First-principles data

Crystal & Symmetry & expt. & Method & Remark & Result \\
\hline
daubréelite (iron thiochromite) & - & a = 9.966 Å (daubreeite, spinel type, 298 K, X-ray diffraction) & revPBE+D3 & D3 may have made this false & lattice parameter along the a axis 9.894 Å \\
SmRh$_{2}$ & #227 & a = 7.505 Å (diffraction) & rev-vdW-DF2 & - & lattice parameter along the a axis 7.554 Å \\
NbNi$_{3}$ & #59 & a = 4.26, b = 5.116, c = 4.565 Å (diffraction, on the paper's own axes) & r2SCAN-L & - & lattice parameter along the a axis 4.236 Å; lattice constant b 5.099 Å; unit-cell edge length c 4.537 Å \\
chalcopyrite zinc silicon diarsenide & - & a = 5.606, c = 10.886 Å (chalcopyrite, 298 K) & PBE0 & - & lattice parameter along the a axis 5.627 Å; unit-cell edge length c 10.919 Å \\
NaCl-type thulium monoarsenide & - & a = 5.719 Å (NaCl structure) & rVV10 & - & lattice parameter along the a axis 5.778 Å \\
GdScO3 & Pnma & a = 5.745, b = 7.929, c = 5.481 Å (diffraction, on the paper's own axes) & r2SCAN+rVV10 & - & lattice parameter along the a axis 5.739 Å; lattice constant b 7.913 Å; unit-cell edge length c 5.464 Å \\
chalcopyrite LiGaTe2 & I-42d & a = 6.338, c = 11.701 Å (chalcopyrite, 300 K, powder XRD) & revPBE & - & lattice parameter along the a axis 6.494 Å; unit-cell edge length c 12.094 Å \\
EuGe2-type strontium digermanide & - & a = 4.104, c = 5.165 Å (experimental value quoted from Evers et al.) & HSEsol & - & lattice parameter along the a axis 4.079 Å; unit-cell edge length c 5.124 Å \\